| Formula | Space group | Functional | Result | lab value |
|---|---|---|---|---|
| orthorhombic VNiSi | Pnma | r2SCAN | E$_{form}$ -0.6 eV/atom | - |
| LiCa3Ga3 | C2/m | PBEsol | volume 24 Å3/atom | - |
| triclinic Cu$_2$InAlSe$_2$S$_2$ | P1 | r2SCAN+rVV10 | incompressibility 76 GPa | - |
| C14 HfFe$_2$ | P6$_3$/mmc | r2SCAN | total magnetic moment per atom 1.2 μB per atom | HfFe2 (Fd-3m): saturation moment per atom 1.12 μB (4.2 K, saturation magnetization) |
| orthorhombic MnIn$_6$Bi$_2$ | Amm2 | r2SCAN+rVV10 | mass per unit volume 8.15 g/cm^3; formation energy with respect to competing phases 83 meV atom⁻¹; E$_{coh}$ 2.65 eV/atom; total density of states (TDOS) at E$_F$ 0.47 per eV per atom | - |
| Mg2PdIn2 | I4/mmm | r2SCAN | E$_{form}$ -0.3 eV/atom | - |
| eta-carbide-type Ti$_3$Cu$_3$O | - | r2SCAN | total magnetic moment per atom 0.2 μB per atom | - |
| half-Heusler TiPtSn | - | r2SCAN | κ$_{lat}$ along the a axis at 300 K from the phonon Boltzmann equation in r2SCAN 18.57 W m⁻¹ K⁻¹; r2SCAN lattice thermal conductivity κ$_L$ in the b direction at 300 K from the phonon Boltzmann equation 18.57 W m⁻¹ K⁻¹; c-axis phonon thermal conductivity κ$_{ph}$ at T = 300 K (Boltzmann transport equation, r²SCAN meta-GGA) 18.57 W m⁻¹ K⁻¹; phonon mean free path at which the normalized cumulative κ$_L$ reaches 0.5 (BTE with r2SCAN, T = 300 K) 143.8 nm; mean κ$_{lat}$ at 300 K with no phonon–isotope scattering (r2SCAN phonon BTE) 19.06 W m⁻¹ K⁻¹; r2SCAN four-phonon scattering fraction for heat-carrying modes at 300 K 4.5 % | - |